First-principles data

In experiments on Sn (I41/amd), the volume is 27.06 Å³/atom (298 K, diffraction). At the DFT-PBEsol level, tin (Sn) (space group Imma) shows a volume of 27.3 Å³ per atom.
Experimentally, Al2O3 (R-3c) at ambient pressure has a volume of 8.47 Å³/atom (300 K, diffraction). At the SevenNet-0 (machine-learned potential) level, alpha-Al2O3 (space group R-3c) (at 10 GPa) shows a volume of 8.4 Å³ per atom.
According to revPBE, In₂ScAlO₄ (space group P3̄m1) has a volume of 13.8 Å³ per atom.
Experimentally, PdAsSe (P213) at ambient pressure has a volume of 18.87 Å³/atom (diffraction). At the PBE+D3(BJ) level, PdAsSe (space group Immm) (at p = 20 GPa) shows a volume of 15.6 Å³ per atom.